Computed values

Calculations on a (110) thin film of indium(III) phosphide (approx. thickness 10 Å, Sb instead of the outermost P) with DFT-HSE06 yield a calculated band-gap energy of 0.83 eV.
Calculations on tetragonal HfTiCo2Cu2Al2 (space group P-4m2) with DFT-r2SCAN yield a DOS within ~0.4 eV of EF of 0.681 states/eV per atom.
With DFT-HSE06, we obtain for substitutional beryllium on the nickel site in hexagonal barium nickelate (space group P63mc) (1-in-6 replacement) a calculated widest band gap in the vicinity of the Fermi level of 1.433 eV, a calculated energy of the lowest unoccupied state relative to the highest occupied state of 1.278 eV, a net spin magnetic moment per cell of 2 μB and a maximum site-projected spin moment of 0.699 μB.
Calculations on ZrW4Mo5 (space group P4/mmm) with PET-MAD-S 1.6 (machine-learned potential) yield a lowest zone-center optical phonon frequency (negative if imaginary) of 46.97 cm-1.
Calculations on orthorhombic Cs4Ca2Cl4IBr3 (space group Amm2) with DFT-HSE06 yield a me* of 0.38 m_e.
Calculations on monoclinic calcium manganese rhenium oxide (Ca2MnRe3O16) (space group Cm) with r²SCAN+D3(BJ) yield a volume per atom of 15.5 Å3/atom.
Calculations on a neutral interstitial fluorine atom in tetragonal magnesium copper oxide (MgCu2O4) (space group I41/amd) (28-atom simulation cell) with DFT-PBEsol yield a net spin magnetic moment per cell of 0.973 μB and a maximum site-projected spin moment of 0.269 μB.
With DFT-HSE06, we obtain for substitutional thallium on the indium site (4-fold site) in orthorhombic barium indate (space group Ima2) (x_Tl = 25%) a calculated widest band gap in the vicinity of the Fermi level of 1.892 eV and a calculated energy of the lowest unoccupied state relative to the highest occupied state of 1.892 eV. As measured, Ba2In2O5 (Ima2) has an optical gap of 2.94 eV (at an unstated temperature, by diffuse reflectance spectroscopy, on a polycrystal).
Calculations on Al substituting for Ge (site 1 of 3) in SrGe2O5 (space group P-1) (1 in 8) with DFT-PBEsol yield a net spin magnetic moment per cell of 1 μB and a maximum site-projected spin moment of 0.233 μB.
Calculations on the (010) surface plane of orthorhombic V3Cu intermetallic (space group Cmmm) (slab thickness = 9.7 Å) with DFT (LDA) (remark: doubtful: it includes the strain energy of another functional's geometry) yield an E_surf of 2.66 J/m^2.
With DFT-PBEsol, we obtain for trigonal Mg3RhPt2In3 intermetallic (space group P31m) a DOS within ~0.4 eV of EF of 0.433 states/eV per atom.
Calculations on a neutral arsenic vacancy defect (site 3 of 3) in monoclinic Ga6NP2As3 (space group C2) (36-atom simulation cell) with DFT-r2SCAN yield an average outward relaxation of the first-neighbor shell around the defect of -0.149 Å and a greatest distance moved by any host atom of 0.303 Å.
With DFT-HSE06, we obtain for the (100) surface plane of tetragonal potassium sodium chromium oxide (KNa2CrO4) (space group I-42m) (slab thickness = 8.6 Å) a CBM depth below vacuum of 3.43 eV.
With r²SCAN+D3(BJ), we obtain for substitutional bromine on the tellurium site (next to 3 Ta) in trigonal HfTaS2Te2 (space group P3m1) (x_Br = 12.5%) a DOS within ~0.4 eV of EF of 0.391 states/eV per atom.
Calculations on Mo substituting for Ti (site 4 of 4) in HfTi7N8 (space group C2/m) (1 in 21) with DFT-r2SCAN yield an a of 6.047 Å, a lattice parameter b of 8.555 Å, a lattice parameter c of 6.069 Å, a mean distance between the dopant and its 6 nearest neighbours of 2.186 Å and a relative change in mean atomic volume of 0.256 %.
With DFT-PBEsol, we obtain for Cd substituting for Sb in Zr4Bi2Sb (space group I-42d) (1 in 4) a ΔE_sub of 1.65 eV.
Calculations on Li2PbF6 (space group P-31m) with vdW-DF3-opt2 (remark: doubtful: it includes the strain energy of another functional's geometry) yield an enthalpy of formation of -2.53 eV/atom.
Calculations on Cu4MnSe4 (space group I-42m) with BLYP yield a net magnetization of 0.33 μ_B/atom.
Calculations on substitutional iridium on the silicon site in cubic perovskite strontium metasilicate (x_Ir = 12.5%) with DFT-PBEsol yield a net spin magnetic moment per cell of 1 μB and a maximum site-projected spin moment of 0.419 μB.
Calculations on substitutional iron on the manganese site (12-fold site) in tetragonal manganese germanide (Mn2Ge) (space group I4/mmm) (x_Fe = 25%) with OFR2 yield a DOS within ~0.4 eV of EF of 0.633 states/eV per atom, a spin polarisation of the electronic states near the Fermi level of 1.18 %, a net spin magnetic moment per cell of 9.891 μB and a maximum site-projected spin moment of 2.933 μB.
Calculations on substitutional zinc on the palladium site in orthorhombic PdSn5 intermetallic (space group Fmmm) (1-in-4 replacement) with PET-OMat-S (machine-learned potential) yield a ΔE_sub of 1.10 eV.
With EV93, we obtain for triclinic MgZn2Hg2Se2Te3 (space group P1) a calculated band-gap energy of 0.85 eV.
Calculations on the (010) surface plane of orthorhombic LuB2C (space group Pbam) (slab thickness = 13.5 Å) with vdW-DF-C09 yield a WF of 3.51 eV.
Calculations on the (100) surface plane of orthorhombic CdZn4SeTe4 (space group Imm2) (slab thickness = 6.4 Å) with DFT-PBEsol yield an E_surf of 0.35 J/m^2.
With r²SCAN+rVV10, we obtain for substitutional tungsten on the molybdenum site (next to 4 S and 2 Se) in orthorhombic Mo3VS4Se4 (space group Imm2) (1-in-6 replacement) a DOS within ~0.4 eV of EF of 0.285 states/eV per atom.
With DFT-r2SCAN, we obtain for tetragonal indium selenide (In2Se5) (space group I4/m) an enthalpy of formation of -0.44 eV/atom.
With DFT-PBEsol, we obtain for the (110) surface plane of orthorhombic yttrium tantalate (space group Pmn21) (slab thickness = 9.7 Å) (remark: doubtful: the cells may differ in a second way, such as a distortion that only some of them made, so their differences needn't come from the stated change) an E_surf of 0.59 J/m^2.
Calculations on the (100) surface plane of monoclinic copper hafnium sulfide (Cu2HfS3) (space group P21/m) (slab thickness = 18.1 Å) with DFT-HSE06 yield an E_vac − E_VBM of 5.53 eV.
Calculations on a neutral Si interstitial in PtAl4Si (space group R-3m) (24-atom cell) with DFT-r2SCAN yield a greatest distance moved by any host atom of 0.312 Å.
Calculations on tetragonal HfTiPdCu intermetallic (space group P4mm) with DFT-PBEsol yield a calculated band-gap energy of 0.00 eV.
Calculations on tetragonal cobalt silicide (Co3Si) (space group I4/mmm) with DFT-HSE06 yield a calculated band-gap energy of 0.00 eV. Measurements on Co3Si (phase not stated) find a band gap of 0 eV (metallic, no gap).
With HSE06+D3(BJ), we obtain for a 2D form of monoclinic Ga4S3Te3 (space group Cm) (layer count 2) (remark: doubtful) a WF of 5.09 eV.